Simulation summary

| formula | symmetry | system | functional | remark | volume per atom [Å³ per atom] | experiment |
|---|---|---|---|---|---|---|
| Ca4BiSe2I | I4/mmm | - | TPSSh | - | 30.4 | - |
| NbNi$_{2}$ | Immm | biaxially strained by +1.2% in the (001) plane | vdW-DF-cx | - | 12.8 | - |
| ordered LaCl$_{1.5}$I$_{1.5}$ | P$\bar{6}$ | - | PET-MAD-S 1.6 (machine-learned potential) | - | 32.3 | - |
| KSbO$_{2}$ | C2/c | - | PET-OMAD-S (machine-learned potential) | - | 18.5 | - |
| AuAgIn$_{3}$Sn | Pmm2 | pressurized to 4.5 GPa | GAM | - | 25.0 | - |
| W$_{3}$Al$_{2}$ | P4/mbm | - | PBEsol | - | 15.0 | - |
| CoNi$_{3}$ | C2/m | - | HSE03 | doubtful: the cell isn't fully relaxed | 11.7 | - |
| BaPtSn2Si | I4mm | - | HSE06 | - | 24.2 | - |
| SiGe$_{5}$ | P$\bar{4}$m2 | - | r2SCAN | - | 22.3 | - |
| CuAu | Pmma | - | PET-OMAD-S (machine-learned potential) | - | 14.2 | CuAu (P4/mmm): volume = 14.39 Å³/atom (diffraction) |
| SnSi$_{6}$C | P3m1 | pressurized to 15 GPa | mBEEF | - | 16.8 | - |
| ordered MgSiP$_{0.5}$Sb$_{0.5}$As | C2 | - | OFR2 | - | 23.9 | - |